Calculated properties

crystal; symmetry; experiment; theory; result
rhombohedral Ta8Ir(21-31) surface; R-3; -; r2SCAN+rVV10; surface energy 3.25 J/m²
BaAgIn4; Cmcm; -; r2SCAN+rVV10; "highest vibration at Γ, without the longitudinal shift 161 cm⁻¹; lowest optical vibration 35 cm⁻¹; frequency of Ba in step with its own copies 92 cm⁻¹"
orthorhombic Ta2SbO6F; Imma; -; HSE06 with spin-orbit coupling where it matters, over all directions; mean electron mass 0.63 electron masses
rutile GeO2; P42/mnm; electronic permittivity 4.4 (along c); r²SCAN; electronic permittivity by r2SCAN 4.01